## SiO2 in #182
DFT (r2SCAN) results
volume: 15.7 Å³ per atom
experiment: SiO2 (P3121): volume 12.62 Å³/atom (diffraction)

## Ga8LaNa in #12
PET-OMAD-S (machine-learned potential) results
volume: 19.8 Å³ per atom

## NbTaHfN3 in #8
MACE-MPA-0 (machine-learned potential) results
volume: 11.1 Å³ per atom

## InAg3 in #69
PET-OMat-S (machine-learned potential) results
volume: 19.0 Å³ per atom
experiment: InAg3 (Pm-3m): volume 17.79 Å³/atom (diffraction)